Crystal & Space group & Case & Method & Remark & Magnetic moment [μB per atom] & observed \\
\hline
W2C & - & film with its surfaces parallel to the (11-20) planes, ca. 10 Å thick, outermost tungsten exchanged for vanadium & DFT (PBEsol) & - & 0.15 & - \\
WRhPt3Ni(110) surface & Cmcm, orthorhombic & t_film = 8.1 Å & DFT (r2SCAN) & - & 0.19 & - \\
MnNiF6 & R-3, rhombohedral & - & HISS & - & 0.62 & saturation moment per atom = 0.569 μB (LiSbF6 type, 4.2 K, magnetization vs 1/H) \\
CsVMo2O8(10-10) surface & P-3m1, trigonal & t_film = 4.9 Å & hybrid DFT (HSE06) & - & 0.17 & - \\
V2CrS6 & C2/m, monoclinic & two-dimensional crystal, 1 monolayer & DFT-LDA & - & 0.17 & - \\
Mn2FeSn & F-43m, cubic & - & HISS & - & 2.69 & Mn2FeSn (alloy, P63/mmc): saturation moment per atom = 1.045 μB (5 K, neutron powder diffraction) \\
Fe3Ni & R-3m & (0001) surface, 6.5 Å film & DFT-LDA & - & 2.16 & - \\
SrVZnF6(11-20) surface & P312, trigonal & t_film = 5.4 Å & hybrid DFT (HSE06) & - & 0.33 & - \\
ZnCuCr4Se8 & F-43m & - & DFT-LDA & - & 0.78 & - \\
Cs2Rb2RhO4 & Cm, monoclinic & - & TASK & - & 0.33 & - \\
Co4V2Si3Ge & Amm2 & - & HISS & doubtful: the cells may be in different spin or electronic states, so their differences needn't come from the stated change & 0.79 & - \\
BaMn2Ge2(101) surface & I4/mmm, tetragonal & t_film = 3.8 Å & DFT (r2SCAN) & - & 1.60 & - \\
LaFeO3 & R-3c, rhombohedral & - & HISS & - & 1.00 & LaFeO3 (orthorhombic perovskite, Pnma): saturation moment per atom = 0.0088 μB (single crystal, in a saturating field, weak ferromagnetic moment of canted antiferromagnet, bulk) \\
BaY2NiO5 & Immm & - & HISS & not the ground state & 0.22 & - \\
Fe6Co & R-3m & (0001) surface, 17.0 Å film & hybrid DFT (HSE06) & - & 2.68 & - \\
RaCrS2(001) surface & P4/nmm, tetragonal & t_film = 9.1 Å & hybrid DFT (HSE06) & - & 1.00 & - \\